Computed values

At the r²SCAN+rVV10 level, a neutral oxygen vacancy defect (site 3 of 4) in MgZn2O3 in P-3m1 (48-atom host supercell) shows a computed largest gap near EF of 0.954 eV and a computed energy of the lowest unoccupied state relative to the highest occupied state of 0.954 eV. As measured, MgZn2O3 (alloy, P63mc) has a band gap of 3.99 eV (film, optical transmission). According to HSE06 hybrid DFT, Cl substituting for Br (4-fold site) in YbBr2 in Pbca (1 in 16) (remark: doubtful: two programs disagree under PBEsol) has a computed largest gap near EF of 3.152 eV and a computed energy of the lowest unoccupied state relative to the highest occupied state of 3.152 eV. According to GGA-PBEsol, arsenic replacing tellurium in MgTe in Imm2 (+0.5% (110) epitaxial strain, dopant fraction 1/16) (remark: doubtful: the moment doesn't fit the electron count, so bands are partly filled on this k-mesh) has a computed largest gap near EF of 2.089 eV and a computed energy of the lowest unoccupied state relative to the highest occupied state of 0.000 eV. As measured, undoped MgTe (phase not stated) has a band gap of 3.6 eV. At the GGA-PBEsol level, P substituting for N (site 3 of 3) in In2Al3N5 in I-4m2 (1 in 25) shows a computed largest gap near EF of 1.089 eV and a computed energy of the lowest unoccupied state relative to the highest occupied state of 1.089 eV. At the HSE06 hybrid DFT level, Bi substituting for Mg in MgHgZn3Te5 in R3m (1 in 4) shows a computed largest gap near EF of 1.219 eV and a computed energy of the lowest unoccupied state relative to the highest occupied state of 0.000 eV. According to GGA-PBEsol, Ge9Si5 in Cm has a computed largest gap near EF of 0.404 eV and a computed energy of the lowest unoccupied state relative to the highest occupied state of 0.404 eV. According to HSE06 hybrid DFT, Cd7ZnSeTe7 in Cm has a computed largest gap near EF of 1.245 eV and a computed energy of the lowest unoccupied state relative to the highest occupied state of 1.245 eV. At the MVS level, nitrogen replacing oxygen (site 3 of 3) in V2O5 in P2_1/c (N doping level: 10%) (remark: doubtful) shows a computed largest gap near EF of 0.940 eV. When undoped V2O5 (orthorhombic alpha-V2O5, Pmmn) is measured, the optical gap is 2.47 eV (powder, UV-Vis absorption). According to HSE06 hybrid DFT, a neutral germanium vacancy defect in Lu2Ge2O7 in C2/m (33-atom host supercell) (remark: doubtful) has a computed largest gap near EF of 2.880 eV. At the HSE06 hybrid DFT level, a sheet of Sb2STe2 shows a computed largest gap near EF of 1.378 eV and a computed energy of the lowest unoccupied state relative to the highest occupied state of 1.378 eV. According to HISS+SOC, calcium replacing lead in rock-salt PbSe (on 1 of 16 sublattice sites) has a computed largest gap near EF of 0.252 eV and a computed energy of the lowest unoccupied state relative to the highest occupied state of 0.252 eV. When undoped PbSe (NaCl type, Fm-3m) is measured, the band gap is 0.26 eV (at L). According to DD-RSH-CAM, Y2GeO5 in C2/c has a computed largest gap near EF of 7.620 eV and a computed energy of the lowest unoccupied state relative to the highest occupied state of 7.620 eV.